At the HSE06@PBE level, ZnCd3Se4 [#121] shows a theoretical minimum direct band gap of 1.397 eV.
According to PET-OMAD-S (machine-learned potential), V(N)^0 (next to 3 Hf and 3 Zr) in Hf2Zr2N3 [#160] (28 atoms per supercell, pure elements as reference) has a ΔEf of 3.29 eV.
At the PW91 level, A15 Nb3Bi shows an average DOS within approximately ±0.4 eV of the Fermi level of 0.606 states/eV per atom.
At the PET-MAD-S 1.6 (machine-learned potential) level, the (11-20) surface of LaAgZnAs2 [P3m1] (6.4 Å film) shows a γ_surf of 0.81 J/m².
At the PBEsol level, the (110) surface of InAl4 [I4/mmm] (6.3 Å film) (remark: doubtful: it includes the strain energy of another functional's geometry) shows a γ_surf of 0.82 J/m².
At the SevenNet-l3i5 (machine-learned potential) level, SnSi5C6 [P31m] (remark: without LO-TO splitting) shows a highest optical phonon frequency at Γ of 791 cm-1.
At the LDA level, B2 cerium monotelluride(110) (film thickness 5.3 Å) shows a net magnetic moment μ of 0.73 μB/atom.
At the PBEsol level, O(i)^0 in hexagonal trilithium antimonide (24-atom cell, Sb-rich growth conditions) shows a ΔEf of -2.55 eV.
According to B3LYP, V(Y)^0 (site 2 of 2) in Sc2Y2AlN5 [#160] (periodic cell with 30 atoms) (remark: doubtful) has a net magnetic moment of the simulation cell (spin only) of 1 μ_B.
According to r2SCAN+rVV10, ZrMoSe2Te2 [#6] has a unit-cell edge length a of 6.451 Å, a b of 3.258 Å, a lattice parameter c of 7.538 Å, a mass per unit volume of 6.635 g cm⁻³, a mean NN distance of 2.664 Å and a conventional unit cell angle β of 108.5 deg.
According to PBE, V(Sn)^0 in SnGe2SeTe2 [#156] (24 atoms per supercell, pure elements as reference) (remark: doubtful: it includes the strain energy of another functional's geometry) has a ΔEf of 0.33 eV.
According to PBE0@PBE, BaSeS(010) [#9] (film thickness 7.4 Å) has a theoretical minimum direct band gap of 2.756 eV.
At the PET-MAD-S 1.6 (machine-learned potential) level, PtCoOSe(11-20) [#160] (film thickness 6.1 Å) shows a γ_surf of 0.98 J/m².
At the LDA level, the (001) surface of LiAg2 [P2/m] (6.7 Å film) shows a work function of 4.28 eV.
According to revPBE, rock salt scandium monobismuthide(110) (film thickness 10.5 Å) has a work function of 3.68 eV.
At the PBEsol level, SnSi2O6 [#21] shows a unit-cell edge length a of 5.213 Å, a b of 9.537 Å, a lattice parameter c of 5.867 Å, a mass per unit volume of 3.084 g cm⁻³, a mean NN distance of 1.652 Å and a Sn–neighbour distance averaged over the 4 closest atoms of 1.927 Å.
At the PET-OMat-S (machine-learned potential) level, the (110) surface of ZnTe [F-43m] (10.6 Å film) shows a γ_surf of 0.24 J/m². Experiment gives it a surface energy of 0.56 J/m² ((110) face, fracture energy, fracture experiments).
According to LDA, Au4O3S3(100) [#5] (film thickness 17.1 Å) has an E_vac − E_CBM of 5.82 eV.
At the PBE+D3 level, Bi4Sb4Se6Te5S [Pm] shows an electron band mass of 0.24 m_0.
At the PET-OMAD-S+D3(BJ) (machine-learned potential) level, Mg3ZnCd4S8 [#6] shows a formation enthalpy of -0.99 eV atom⁻¹.
At the PET-MAD-S 1.6 (machine-learned potential) level, the (10-10) surface of Sc2GaN3 [P-3m1] (10.8 Å film) shows a γ_surf of 3.08 J/m².
According to PBEsol, the (11-20) surface of GaAl3As3Bi [R3m] (6.2 Å film) has a theoretical band gap Eg of 0.00 eV.
According to PBE, L10 NiPd [#123] has a net magnetic moment μ of 0.54 μB/atom.
At the PBEsol level, the (11-20) surface of BaTl2 [P63/mmc] (5.2 Å film) shows a work function of 3.31 eV.
At the PBE level, VAlBi [P3112] shows a unit-cell edge length a of 5.195 Å, a lattice parameter c of 7.244 Å, a mass per unit volume of 8.441 g cm⁻³, a mean NN distance of 2.824 Å and a minimum atomic pair distance r_min of 2.806 Å.
According to PBE+D3(BJ), P(Se) (site 1 of 3) in MoVSSe3 [#156] (biaxial ε∥ = -1% on (0001), 16.7% P) has a mean dopant-site bond length (CN = 3) of 2.278 Å and a change in average atomic volume of -5.193 %.
At the PBEsol level, H(i)^0 in Hf3TiO8 [#121] (periodic cell with 24 atoms) shows a max. displacement of host atoms of 0.375 Å.
At the HSE06 level, the (11-20) surface of InAlP2 [R3m] (8.0 Å film) shows a theoretical minimum direct band gap of 2.398 eV. Experiment gives In0.5Al0.5P (zincblende random alloy, F-43m) a smallest direct gap of 2.6 eV (film, low-temperature optical absorption).
According to MACE-MPA-0+D3(BJ) (machine-learned potential), Sr2HfSnO6 [#87] has a formation enthalpy of -3.09 eV atom⁻¹.
At the PBEsol level, Co2PdNi(110) [#47] (film thickness 4.2 Å) shows a γ_surf of 2.02 J/m².
According to RPBE+D3, Ge substituting for Ga (site 3 of 3) in Ga3Al3As5Sb [P3m1] (11.1% Ge) (remark: doubtful) has a net magnetic moment of the simulation cell (spin only) of 0.350 μ_B and a largest atomic spin magnetic moment of 0.045 μ_B.
At the PBE level, a neutral Li interstitial in Ga3PO7 [R3m] (33-atom cell, from the pure elements) (remark: doubtful: it includes the strain energy of another functional's geometry) shows a ΔEf of 0.90 eV.